Calculated properties

| formula | symmetry | system | experiment | theory | remark | result |
|---|---|---|---|---|---|---|
| NiAgCu2(100) surface | I4/mmm, No. 139 | 3.7 Å thin film | - | PBEsol | - | density of states within about 0.2 eV of the Fermi level 0.589 states/eV per atom |
| PtSeTe | C2/m | Sb substituting for Te, 1 in 12 | - | PBEsol | - | density of states within about 0.4 eV of the Fermi level 0.347 states/eV per atom |
| Ca5AuZn4 | P4/mmm, No. 123 | - | - | HSE06 | - | calculated band gap 0.0 eV |
| Co4PdNi | Amm2, No. 38 | - | - | PBEsol+DMFT | - | largest lasting moment of a d shell in the paramagnet 1.013 μB; largest instantaneous moment of a d shell 1.697 μB; mass enhancement of the quasiparticles 2.405 |
| Hf3SnS8 | P2/m | sheet, 2 layers | - | HISS | - | calculated band gap 2.1 eV |
| CsCl-type ScZn(110) surface | - | 9.3 Å thin film | - | r2SCAN | - | mean distance to the nearest neighbour 2.863 Å; distance between the film's outermost nuclei 7.145 Å; shortest distance between two atoms 2.855 Å |
| ordered Zr0.5Ti0.5O2 | Pmn21, No. 31 | - | ZrTiO4 (alloy, Pbcn): formation enthalpy -2024 kJ/mol (298 K, oxide-melt solution calorimetry) | PBEsol | - | energy of formation -3.2 eV per atom |
| AgCrTeF2 | P2/m, No. 10 | substitutional Cl impurity at the F site, 1 out of 12 | - | PBEsol | - | lattice constant a 4.012 Å; lattice constant b 5.734 Å; lattice constant c 3.858 Å; mean distance from the doped site to its 2 nearest neighbours 2.296 Å; change in volume per atom 1.601 % |
| Nb2SnTe6 | C2/m, No. 12 | - | - | r²SCAN+rVV10 | - | volume 29 Å³ per atom |
| MgAg2SnTe2Se2 | Fmm2, No. 42 | - | - | PBEsol | - | energy of mixing from MgAg2SnTe4 and MgAg2SnSe4 in the I-42m structure 10.70 meV/atom |
| Pb4SSeTe2 | C2/m | (010) surface, 4.4 Å film | - | HSE06 | - | calculated smallest direct gap 2.080 eV |
| LaRhGe | I41md | (110) surface, 4.6 Å film | - | r²SCAN+SOC | doubtful: it includes the strain energy of another functional's geometry | surface energy 1.1 J/m² |
| rutile-type ruthenia(110) surface | - | 15.8 Å thin film | bulk RuO2 (rutile, P42/mnm): band gap 0 eV (metallic, no gap) | HSE06 | - | calculated band gap 0.0 eV |
| Rh2Ni3 | - | thin (0001)-oriented layer, around 10 Å thick, {111} surface in the parent cubic setting, substitutional Co on the outermost Ni sites | - | PBEsol | - | work function 5.1 eV |
| Fe5Si3 | P63/mcm | Pt substituting for Fe (15-fold site), 1 in 20 | - | PBEsol+SOC | - | density of states within about 0.4 eV of the Fermi level 0.861 states/eV per atom; net spin moment of the cell 29.52 μB; largest spin moment on one atom 1.899 μB; largest orbital moment on one atom, in size 0.048 μB |
| η-AuSn4 | Ccce | (001) surface, 6.5 Å film | - | PBEsol | - | surface energy 0.6 J/m² |